Benchmark for KFeCl3 (Pnma)

### Curie-Weiss temperature
| source | value | notes |
|---|---|---|
| r2SCAN+U | 22 K | calculated |
| expt. | 10 K | - |

### Volume
| source | value | notes |
|---|---|---|
| PBEsol | 22.3 Å³/atom | calculated |
| r2SCAN+U+rVV10 | 23.16 Å³/atom | calculated |
| r2SCAN+U | 23.91 Å³/atom | calculated |
| PBE | 24.72 Å³/atom | calculated |
| PET-OMat-S (machine-learned potential) | 24.39 Å³/atom | calculated |
| r2SCAN+rVV10 | 22.89 Å³/atom | calculated |
| MACE-MPA-0 (machine-learned potential) | 25.13 Å³/atom | calculated |
| expt. | 23.70 Å³/atom | diffraction |
| expt. | 23.71 Å³/atom | diffraction |